{"formula": "orthorhombic ordered AlP0.25As0.75", "sg": "Amm2, no. 38", "xc": "rSCAN", "hole effective mass (harmonic mean over directions) [mₑ]": 0.283}
{"formula": "monoclinic Hg2 O1 Se1 Tl4", "sg": "P2/m, no. 10", "xc": "SG4", "B_0 [GPa]": 19}
{"formula": "rhombohedral lanthanum orthoferrite", "sg": "R-3c, no. 167", "case": "UUDD spin arrangement", "experimental value": "LaFeO3 (orthorhombic perovskite, Pnma): saturation moment per atom = 0.0088 μB (single crystal, in a saturating field, weak ferromagnetic moment of canted antiferromagnet)", "xc": "HSEsol", "magnetic moment [Bohr magnetons per atom]": 0.0}
{"formula": "thiourea (CH4N2S) phase VI", "case": "under an applied pressure of 1.5 GPa", "xc": "HISS", "remark": "doubtful: the result may have an error that comes from the set-up or the analysis", "electron band mass [mₑ]": 1.66}
{"formula": "ZrTiSe2Te2", "sg": "P3m1", "case": "at 1.5 GPa", "xc": "HSE06", "computed E_g [eV]": 0.0}
{"formula": "tetragonal C4 Cr4 Gd1", "sg": "I4/m, no. 87", "xc": "SevenNet-0 (machine-learned potential)", "E_form [eV/atom]": -0.3}
{"formula": "trigonal B2 Ga1 In1 N4", "sg": "P3m1, no. 156", "xc": "HSE06", "theoretical density [g/cc]": 5.786, "mean distance to the closest neighbouring atom [Å]": 1.693, "lattice parameter a [Å]": 2.951, "c [Å]": 9.975, "average distance from the Ga site to its 4 nearest neighbors [Å]": 1.874}
{"formula": "wurtzite InP", "sg": "P63mc", "experimental value": "InP (F-43m): volume = 25.03 Å³/atom (diffraction)", "xc": "HSE06", "cell volume per atom [Å3/atom]": 26}
{"formula": "rhombohedral As2 Ga3 In1 N2", "sg": "R3m, no. 160", "case": "under an applied pressure of 8 GPa", "xc": "r²SCAN", "lattice parameter a [Å]": 3.546, "c [Å]": 36.55, "theoretical density [g/cc]": 6.280, "mean distance to the closest neighbouring atom [Å]": 2.136}
{"formula": "tetragonal Hf1 In1 Pd2", "sg": "P4/mmm, no. 123", "xc": "PBEsol+DMFT", "maximum dynamically screened moment of a d shell in the paramagnetic state [μB]": 0.033, "highest instantaneous on-site magnetic moment of the d electrons [μB]": 0.775, "quasiparticle mass enhancement": 1.012}
{"formula": "monoclinic Ge1 Si13", "sg": "Cm, no. 8", "case": "uniaxially strained by +1.6% along [010], zero transverse strain", "xc": "GFN1-xTB (tight binding)", "hole effective mass (harmonic mean over directions) [mₑ]": 0.302}
{"formula": "monoclinic Ge7 Se6 Te1", "sg": "C2/m, no. 12", "xc": "r²SCAN", "remark": "doubtful: the gap is so narrow that the bands may be crossed or inverted", "computed minimum direct energy gap [eV]": 0.085}
{"formula": "orthorhombic-II hafnium dioxide", "case": "(001) in-plane biaxial strain of -1.5%", "xc": "r²SCAN", "electron band mass [mₑ]": 0.88}
{"formula": "Pd3Cu2In2", "sg": "R-3m", "case": "+1% biaxial strain in the (0001) plane", "xc": "r²SCAN", "lattice parameter a [Å]": 4.519, "c [Å]": 19.05, "theoretical density [g/cc]": 9.998, "mean distance to the closest neighbouring atom [Å]": 2.595, "distance from indium to the closest atom in its first coordination shell [Å]": 2.645, "longest In bond length in the first coordination shell [Å]": 3.365}
{"formula": "rhombohedral Ca1 H6 Rh1", "sg": "R-3m, no. 166", "xc": "LDA", "electronic DOS in a window of about ±0.2 eV centered on the Fermi energy [states/eV per atom]": 0.155}
{"formula": "trigonal Gd2 In1 Pd6", "sg": "P-3m1, no. 164", "case": "ε_[0001] = -1.5%, uniaxial", "xc": "HSE06", "remark": "doubtful", "electronic DOS in a window of about ±0.2 eV centered on the Fermi energy [states/eV per atom]": 0.279}
{"formula": "CuPt4Ni3", "sg": "I4/mmm", "xc": "r²SCAN", "E_form [eV/atom]": -0.1}
{"formula": "orthorhombic Cu2 Pb1 Se1 Te2", "sg": "Cmc21, no. 36", "xc": "r²SCAN", "theoretical density [g/cc]": 6.584, "mean distance to the closest neighbouring atom [Å]": 2.519, "lattice parameter a [Å]": 12.92, "b-axis length [Å]": 7.320, "c [Å]": 7.133, "average distance from the Pb site to its 4 nearest neighbors [Å]": 2.920}
{"formula": "cubic Al3 Au2 Zn1", "sg": "Pn-3m, no. 224", "xc": "r²SCAN", "B_0 [GPa]": 112}
{"formula": "triclinic C50H48N6O2", "sg": "P-1, no. 2", "xc": "rVV10", "remark": "doubtful", "electron band mass [mₑ]": 1.48}
{"formula": "K5AgO2Se", "sg": "P4/mmm", "xc": "AM05", "remark": "doubtful", "hole effective mass (harmonic mean over directions) [mₑ]": 2.123}
{"formula": "tetragonal N1 Ni8", "sg": "P42/mnm, no. 136", "xc": "r²SCAN", "electronic DOS in a window of about ±0.4 eV centered on the Fermi energy [states/eV per atom]": 0.990, "spin polarization ratio near the Fermi energy [%]": -50.11, "largest on-site spin moment [μB]": 0.779}
{"formula": "cubic Pt1 V1", "sg": "Pm-3m, no. 221", "case": "with the lattice vectors of TiPt", "xc": "GAM", "magnetic moment [Bohr magnetons per atom]": 1.4}
{"formula": "D022 NbPd3", "case": "(001) in-plane biaxial strain of -1.2%", "experimental value": "unstrained NbPd3 (I4/mmm): volume = 15.01 Å³/atom (diffraction)", "xc": "r²SCAN", "cell volume per atom [Å3/atom]": 15}